Simulation summary

compound & symmetry & measured & functional & shear modulus G [GPa] & elastic modulus [GPa] & transverse contraction ratio & ρ$_{calc}$ [g/cm^3] & incompressibility K [GPa] & Ranganathan–Ostoja-Starzewski anisotropy index \\
\hline
barium nickel oxide (Ba$_2$NiO$_4$) & I4/mmm, tetragonal & - & r²SCAN+U & 46.9 & 121 & 0.29 & 6.38 & 94.1 & 0.39 \\
cubic Mg$_2$Ge & - & shear modulus = 46.9 GPa (single crystal, isotropic average of measured single-crystal elastic constants), density = 3099 kg/m³ (antifluorite), bulk modulus = 54.6 GPa (Voigt average from measured stiffnesses) & r²SCAN & 49.6 & 115 & 0.16 & 3.12 & 55.8 & 0.01 \\
BaSr$_2$Ga$_2$ intermetallic & Cmc2$_1$, orthorhombic & - & r²SCAN+rVV10 & 9.3 & 23.9 & 0.29 & 3.95 & 18.0 & 2.0 \\
Sr$_2$OI$_2$ & Ibam, orthorhombic & - & r²SCAN+rVV10 & 11.6 & 30.9 & 0.33 & 4.73 & 28.9 & 1.8 \\
BaNiCu intermetallic & P2$_1$/m, monoclinic & - & r²SCAN+rVV10 & 13.1 & 33.5 & 0.28 & 5.10 & 20.6 & 7.1 \\
CaZr$_2$TeO$_8$ & Cmmm, orthorhombic & - & r²SCAN & 86.1 & 223 & 0.30 & 5.16 & 180 & 1.5 \\
TmNi4P2 & P42/mnm & - & r²SCAN & 84.8 & 221 & 0.30 & 8.85 & 188 & 0.20 \\
C$_{20}$H$_{10}$O$_{18}$Sm$_2$ & P$\bar{1}$, triclinic & - & r²SCAN+rVV10 & 19.5 & 51.9 & 0.33 & 2.72 & 44.7 & 7.3 \\
TaRuRhIr intermetallic & Pmmm, orthorhombic & - & r²SCAN & 177 & 447 & 0.26 & 16.5 & 313 & 0.60 \\
Sr$_3$Fe$_2$TeO$_9$ & P$\bar{3}$m1, trigonal & - & r²SCAN+U & 78.5 & 201 & 0.28 & 5.78 & 151 & 0.41 \\
Y$_3$Te$_2$S$_2$ & C2/m, monoclinic & - & r²SCAN+rVV10 & 31.3 & 79.4 & 0.27 & 5.04 & 56.9 & 1.2 \\
Sc$_{12}$TiIn$_3$ intermetallic & P4/mmm, tetragonal & - & r²SCAN & 39.9 & 99.3 & 0.24 & 4.18 & 64.6 & 0.52 \\
Ba12Pt5Ag & C2/m & - & r²SCAN+rVV10 & 6.3 & 16.6 & 0.32 & 5.55 & 14.3 & 2.0 \\
tr6-CaGe$_2$ & - & - & r²SCAN & 39.5 & 96.2 & 0.22 & 4.39 & 56.5 & 0.31 \\
La2PtAuZn4 & Amm2 & - & r²SCAN & 27.1 & 73.6 & 0.35 & 9.59 & 81.1 & 1.5 \\
Al$_2$CS & I$\bar{4}$2d, tetragonal & - & r²SCAN & 74.6 & 186 & 0.24 & 2.67 & 121 & 0.70 \\
bridgmanite (MgSiO3) & Pnma & shear modulus = 184.2 GPa (perovskite (GdFeO3 type), Hill average), Poisson's ratio = 0.2 (perovskite), density = 4.1 g/cm³ (bridgmanite, GdFeO3-type perovskite), bulk modulus = 245 GPa (orthorhombic perovskite, Brillouin spectroscopy); MgSiO3 (phase not stated): Young's modulus = 90 GPa (ceramic) & r²SCAN & 177 & 432 & 0.22 & 4.10 & 256 & 0.07 \\
strontium tantalum oxide (Sr$_2$TaO$_4$) & I4/mmm, tetragonal & - & r²SCAN & 66.7 & 174 & 0.30 & 6.85 & 145 & 0.61 \\
calcium nickel copper silicide (Ca$_2$Ni$_3$CuSi$_4$) & P$\bar{4}$m2, tetragonal & - & r²SCAN & 56.8 & 147 & 0.29 & 4.74 & 116 & 0.47 \\
ScMnPt$_2$ intermetallic & P4/mmm, tetragonal & - & r²SCAN & 70.7 & 185 & 0.31 & 12.8 & 163 & 0.40 \\
ZrMnAu$_6$ intermetallic & C2/m, monoclinic & - & r²SCAN & 35.8 & 99.5 & 0.39 & 15.6 & 147 & 1.2 \\
Ca2TiGeO6 & P4/mmm & - & r²SCAN & 125 & 310 & 0.24 & 4.52 & 201 & 0.00 \\
hafnium gold carbide (Hf$_2$AuC) & P6$_3$/mmc, hexagonal & - & r²SCAN & 63.9 & 170 & 0.33 & 14.3 & 169 & 0.76 \\
chromium niobium selenide (CrNb$_3$Se$_6$) & P1, triclinic & - & r²SCAN & 43.7 & 106 & 0.22 & 6.35 & 62.0 & 0.21 \\